Simulation summary

At the r2SCAN level, CaSc3Se4 (P4/mmm) shows a calculated E_g of 0.0 eV.

At the r2SCAN level, Ni (I4/mmm) shows a calculated E_g of 0.0 eV. Measurements on Ni (Fm-3m) find a band gap of 0 eV (a metal, no gap).

According to r²SCAN+U, Ag2Pb2NpO6 (C2/m, monoclinic) has a calculated E_g of 2.0 eV.

At the HSE06 level, KGdMnTe3 (Cmcm, orthorhombic) shows a calculated E_g of 2.1 eV.

At the r2SCAN level, NiPt3B2 (Pm, monoclinic) shows a calculated E_g of 0.0 eV.

According to HSE06, ErScO2Te (P2_1/m, monoclinic) (remark: 4f levels left out) has a calculated E_g of 2.1 eV.

At the r2SCAN level, CrMn4Co10Ge5 (R-3m, rhombohedral) shows a calculated E_g of 0.0 eV.

At the r²SCAN+rVV10 level, C13H9I4N (P-1) shows a calculated E_g of 1.7 eV.

According to GW (G₀W₀@r²SCAN), thallous arsenate (P6_3, hexagonal) has a calculated E_g of 4.2 eV.

At the r2SCAN level, Nb4AuC2S (P-6m2) shows a calculated E_g of 0.0 eV.

According to r²SCAN+U, CuMgMn4O8 (P1) has a calculated E_g of 0.3 eV.

According to HSE06, NaAg2Br2Cl (Cmc2_1, orthorhombic) has a calculated E_g of 3.3 eV.

According to HSE06, sodium perchlorate (Pnma, orthorhombic) has a calculated E_g of 7.7 eV.

According to r2SCAN, CeCo5P3 (Pnma, orthorhombic) has a calculated E_g of 0.1 eV.

At the HSE06 level, YCoRu (Imma, orthorhombic) shows a calculated E_g of 0.0 eV.

According to r²SCAN+rVV10, Cs3Tl3CdCl8 (R-3m, rhombohedral) has a calculated E_g of 4.0 eV.